HSE06 run on tetragonal LaVO4 in I41/amd, Pt substituting for V, 12.5% Pt finished: calculated largest eigenvalue gap in the neighborhood of the Fermi level = 2.063 eV, calculated E_LUMO − E_HOMO = 2.063 eV, net spin magnetisation per cell = 1 μB, maximum site-projected spin moment = 0.347 μB; vs lab value: undoped LaVO4 (monoclinic monazite, P21/c): band gap 3.5 eV (powder)
r2SCAN run on chalcopyrite copper aluminum selenide in I-42d, selenium-site phosphorus (P_Se), 1 in every 16 substituted finished: calculated largest eigenvalue gap in the neighborhood of the Fermi level = 1.613 eV, calculated E_LUMO − E_HOMO = 0.000 eV; vs lab value: undoped CuAlSe2 (chalcopyrite, I-42d): band gap 2.67 eV
HSE06 run on monoclinic HgWO4 (mercuric tungstate) in C2/c, oxygen-site fluorine (F_O) (4-fold site), 1 in every 16 substituted finished: calculated largest eigenvalue gap in the neighborhood of the Fermi level = 3.061 eV, calculated E_LUMO − E_HOMO = 0.000 eV
PBEsol run on trigonal MgCd5S6 in P3m1 finished: calculated largest eigenvalue gap in the neighborhood of the Fermi level = 1.287 eV, calculated E_LUMO − E_HOMO = 1.287 eV
RS-DDH run on orthorhombic Li2MnSiO4 (dilithium manganese silicate) in Pmn21, manganese-site copper (Cu_Mn), 1 in every 4 substituted (remark: doubtful) finished: calculated largest eigenvalue gap in the neighborhood of the Fermi level = 3.353 eV
DD-RSH-CAM run on MnGe2Cl6 in C2/m, neutral H interstitial, 27-atom cell finished: calculated largest eigenvalue gap in the neighborhood of the Fermi level = 4.526 eV, calculated E_LUMO − E_HOMO = 4.526 eV, net spin magnetisation per cell = 14 μB, maximum site-projected spin moment = 4.659 μB
HSE06 run on tetragonal TiS2 (titanium disulphide) in I41/amd finished: calculated largest eigenvalue gap in the neighborhood of the Fermi level = 0.217 eV, calculated E_LUMO − E_HOMO = 0.217 eV; vs lab value: TiS2 (CdI2 type, P-3m1): band gap 0.3 eV (single crystal)
OFR2 run on Y2ScAlN4 in I-4 finished: calculated largest eigenvalue gap in the neighborhood of the Fermi level = 2.250 eV, calculated E_LUMO − E_HOMO = 2.250 eV
DD-RSH-CAM run on monoclinic B3Si in C2/m finished: calculated largest eigenvalue gap in the neighborhood of the Fermi level = 2.146 eV, calculated E_LUMO − E_HOMO = 2.146 eV; vs lab value: B3Si (Imma): band gap 2.0 eV (diffuse reflectance)
HSE06 run on InGa5P2As4 in Pmm2, neutral Ga-on-P antisite (site 2 of 2), 24-atom cell (remark: doubtful: the moment doesn't fit the electron count, so bands are partly filled on this k-mesh) finished: calculated largest eigenvalue gap in the neighborhood of the Fermi level = 0.698 eV, calculated E_LUMO − E_HOMO = 0.000 eV, net spin magnetisation per cell = 1.25 μB, maximum site-projected spin moment = 0.233 μB
rVV10 run on monoclinic ScSb3Se3Te3 in Cm finished: calculated largest eigenvalue gap in the neighborhood of the Fermi level = 0.250 eV, calculated E_LUMO − E_HOMO = 0.250 eV
DD-RSH-CAM run on monoclinic TiGe3O8 in P2/m, neutral vacant titanium site (Va_Ti), 48-atom supercell (remark: doubtful) finished: calculated largest eigenvalue gap in the neighborhood of the Fermi level = 1.930 eV
HSE06 run on cubic Rb2CaZnF6 in Fm-3m, neutral vacant fluorine site (Va_F), 40-atom supercell finished: calculated largest eigenvalue gap in the neighborhood of the Fermi level = 5.075 eV, calculated E_LUMO − E_HOMO = 1.598 eV, net spin magnetisation per cell = 1 μB, maximum site-projected spin moment = 0.113 μB
B3LYP run on Zr3GeO8 in I-42m, Er substituting for Zr (4-fold site), 1 in 12 finished: calculated largest eigenvalue gap in the neighborhood of the Fermi level = 3.054 eV, calculated E_LUMO − E_HOMO = 1.264 eV, net spin magnetisation per cell = 4 μB, maximum site-projected spin moment = 3.306 μB
HISS run on InTe (indium(II) telluride), 2D sheet finished: calculated largest eigenvalue gap in the neighborhood of the Fermi level = 2.326 eV, calculated E_LUMO − E_HOMO = 2.326 eV
HSE06 run on beta-calcium tetraborate, calcium-site antimony (Sb_Ca), 1 in every 4 substituted finished: calculated largest eigenvalue gap in the neighborhood of the Fermi level = 3.612 eV, calculated E_LUMO − E_HOMO = 1.519 eV, net spin magnetisation per cell = 1 μB, maximum site-projected spin moment = 0.262 μB